How well do first-principles methods describe C4H2Cl2N2S (P21/c)?

Volume: calculated: r2SCAN+rVV10 14.09 Å³/atom | lab: 14.52 Å³/atom (100 K, diffraction)